First-principles data

Ni<sub>2</sub>NbAl [Fm-3m] by r2SCAN+rVV10 → cell volume per atom 13 Å³ per atom
full-Heusler Ru<sub>2</sub>TiSn by PBEsol → ΔE<sub>f</sub> -0.6 eV per atom
ZrSe<sub>3</sub> (zirconium triselenide) [P2<sub>1</sub>/m], cell and ions relaxed in r2SCAN+rVV10 by B3LYP → theoretical band gap 1.5 eV; vs experiment: optical gap 1.25 eV (ZrSe3 type)
PtPb [P6<sub>3</sub>/mmc] by HSEsol → lattice constant a 4.252 Å, lattice constant c 5.456 Å; vs experiment: a = 4.26, c = 5.47 Å (powder X-ray diffraction)
MnP-type palladium monogermanide [Pnma] by r²SCAN → ΔE<sub>f</sub> -0.4 eV per atom
BaPd(IO<sub>3</sub>)<sub>4</sub> [P1], structure from r2SCAN relaxation by DD-RSH-CAM with spin-orbit coupling → theoretical band gap 5.8 eV; vs experiment: band gap 1.97 eV (UV-vis diffuse reflectance)
W<sub>5</sub>B<sub>21</sub> [P6<sub>3</sub>/m] by B3LYP (remark: perhaps far from converged in the k-mesh; in the model cell's axes, which needn't be the real crystal's) → elastic modulus C<sub>11</sub> 629 GPa, elastic modulus C<sub>12</sub> 102 GPa, elastic modulus C<sub>13</sub> 138 GPa, elastic modulus C<sub>33</sub> 543 GPa, elastic modulus C<sub>44</sub> 252 GPa, elastic modulus C<sub>66</sub> 263 GPa
stannite CZGeSe [I-42m] by vdW-DF2 → cell volume per atom 25 Å³ per atom; vs experiment: volume 21.73 Å³/atom (diffraction)
B20 MnSi [P213] by HSE06 → cell volume per atom 13 Å³ per atom; vs experiment: volume 11.82 Å³/atom (diffraction)
rutile-type magnesium dihydride by revTPSS → ΔE<sub>f</sub> -0.3 eV per atom; vs experiment: formation enthalpy -74.5 kJ/mol, or -0.257 eV/atom (rutile type, 298 K)
C54-titanium disilicide by revPBE+D3 → ΔE<sub>f</sub> -0.8 eV per atom; vs experiment: formation enthalpy -160 kJ/mol (mass spectrometry)
hcp elemental erbium by RPBE → bulk modulus B 41 GPa; vs experiment: bulk modulus 41.1 GPa
cubic silicon diphosphate [Pa-3] by PBE0 (remark: the highest polar mode's) → TO phonon frequency at Γ 1230 cm⁻¹
Mn3Ta2O8 [I41/a] by rVV10 → lattice constant a 11.343 Å, lattice constant c 9.887 Å; vs experiment: a = 11.273 Å (tetragonal anion-deficient fluorite-related, 300 K, powder neutron diffraction)
magnesite (MgCO3) [R-3c] by optB86b-vdW, Reuss's bound, as under hydrostatic pressure → bulk modulus B 107 GPa; vs experiment: bulk modulus 114 GPa (magnesite)
Mg2GeSe4 [Pnma] by PBE0 → lattice constant a 13.517 Å, cell length b 7.862 Å, lattice constant c 6.329 Å
hafnium tin carbide MAX phase [P6<sub>3</sub>/mmc] by HSE06 → lattice constant a 3.316 Å, lattice constant c 14.546 Å; vs experiment: a = 3.32, c = 14.388 Å
LiBaB<sub>9</sub>O<sub>15</sub> [R-3c] by PBE0 → theoretical band gap 8.2 eV
antifluorite Na2Se [Fm-3m], on the r2SCAN+rVV10 structure by PBE0 → theoretical direct band gap 3.69 eV
pyrite-type manganese diselenide [Pa-3] by BLYP → cell volume per atom 23 Å³ per atom; vs experiment: volume 22.02 Å³/atom (diffraction)
MoBr<sub>3</sub> (molybdenum(III) bromide) [Pmmn] by optB88-vdW → ΔE<sub>f</sub> -0.6 eV per atom; vs experiment: MoBr3 (phase not stated): formation enthalpy -284 kJ/mol, or -0.736 eV/atom (298 K)
K2Mn(SO4)2·2H2O [P-1] by r2SCAN+U → lattice constant a 6.543 Å, cell length b 7.312 Å, lattice constant c 10.693 Å, lattice angle α 72.76 °, angle β between lattice vectors a and c 74.07 °, unit cell angle ∠(a, b) 69.93 °
Bi<sub>3</sub>O<sub>4</sub>Cl [C2/c] by RPBE → cell volume per atom 22 Å³ per atom; vs experiment: volume 18.66 Å³/atom (293 K, diffraction)
pyrite-type platinum diarsenide by PBE → ΔE<sub>f</sub> -0.5 eV per atom; vs experiment: formation enthalpy -175.7 kJ/mol (powder, 298 K, torsion effusion decomposition pressures)